DFT results

## BaCd2 (Fd-3m)
DFT (r2SCAN) results
volumetric mass density: 6.58 g/cm^3
signed distance to the hull of all other phases (positive above): 62 meV/atom
cohesive energy per atom: 1.71 eV atom⁻¹
Fermi-level density of states: 1.05 per eV per atom

## I6Pb2Pt (P21/c)
r2SCAN+rVV10 results
volumetric mass density: 7.03 g/cm^3
signed distance to the hull of all other phases (positive above): 36 meV/atom
cohesive energy per atom: 2.85 eV atom⁻¹

## ordered Ba0.5Sr0.5O (P4/mmm)
DFT (r2SCAN) results
cell volume per atom: 19.4 Å3/atom

## Li8Sn (I4/mmm)
DFT (r2SCAN) results
cell volume per atom: 19.5 Å3/atom

## Ge2O4Sr3Te3 (R3m)
DD-r2SCANH with spin-orbit coupling results
DD-r2SCANH minimum direct gap minus fundamental gap: 0.00 eV

## Ba2MnO6Ta (I4/mmm)
DFT (r2SCAN) results
volumetric mass density: 7.49 g/cm^3
signed distance to the hull of all other phases (positive above): 3 meV/atom
cohesive energy per atom: 6.26 eV atom⁻¹

## Fe3MnO7Sr (Cc)
r2SCAN+U results
net magnetic moment μ: 0.00 μ_B/atom

## Ac2CdO2S2 (P-4m2)
DFT (r2SCAN) results
theoretical minimum direct band gap: 2.56 eV

## CsNaCdO2 (C2/m)
DFT (r2SCAN) results
theoretical E_gap: 1.66 eV

## AlAsTe2Zn2 (P3m1)
r2SCAN+rVV10 results
modulus of rigidity (G): 31 GPa
elastic modulus: 78 GPa

## Sr2(HSO4)2(SO4) (P-1)
r2SCAN+rVV10 results
theoretical minimum direct band gap: 5.90 eV

## cadmium thiogallate (CdGa2S4)
hybrid DFT (HSE06) results
theoretical E_gap: 3.25 eV
measured: band gap 3.44 eV (single crystal, photoelectric measurements)

## Ca2Cu2In (P4/mbm)
DFT-PBE results
cell volume per atom: 22.9 Å3/atom

## SrSi2 (P42/mmc)
DFT (r2SCAN) results
cell volume per atom: 23.0 Å3/atom
measured: SrSi2 (P4332): volume 23.26 Å³/atom (diffraction)

## CoS (cobaltous sulfide) (F-43m)
r2SCANh results
theoretical minimum direct band gap: 2.46 eV
volumetric mass density: 4.05 g/cm^3
measured: CoS (amorphous): density 5.45 g/cm³

## InTe3Tl5 (P31m)
hybrid DFT (HSE06) results
theoretical E_gap: 0.06 eV